Computed values

MACE-MPA-0 (machine-learned potential) run on hexagonal PdCu3InBi (No. 187), under 4 GPa pressure finished: volume = 16.8 Å³/atom
DFT (LDA) run on Na2H2OTe (Pm) finished: volume = 17.4 Å³/atom
SevenNet-l3i5 (machine-learned potential) run on WRuGeSi3 (P4mm) finished: volume = 13.9 Å³/atom
DFT-PBEsol run on orthorhombic TaTiRu2Co2 (No. 44) finished: volume = 13.5 Å³/atom
DFT-PBEsol run on BaSr3F8 (R-3m), -1% biaxial strain in the (0001) plane finished: volume = 16.7 Å³/atom
DFT-PBE run on monoclinic Co2SbAsS2 (No. 4), under biaxial strain of +0.8% in the (001) plane finished: volume = 15.8 Å³/atom
MACE-MPA-0 (machine-learned potential) run on HgBiO2 (P63/mmc) finished: volume = 19.9 Å³/atom
MACE-MPA-0 (machine-learned potential) run on hexagonal Th2PtAu3 (No. 187) finished: volume = 22.7 Å³/atom
MACE-MPA-0+D3(BJ) (machine-learned potential) run on GeF2 (Pnma) finished: volume = 17.4 Å³/atom; vs experimental value: GeF2 (P212121): volume = 16.73 Å³/atom (diffraction)
DFT-PBE run on hexagonal V2IrIn3 (No. 194) finished: volume = 19.5 Å³/atom
PET-OMat-S (machine-learned potential) run on orthorhombic RuCo2PdSi8 (No. 47), under 8 GPa pressure finished: volume = 13.5 Å³/atom
vdW-DF run on Pd (Fm-3m) finished: volume = 16.3 Å³/atom; vs experimental value: volume = 14.71 Å³/atom (diffraction)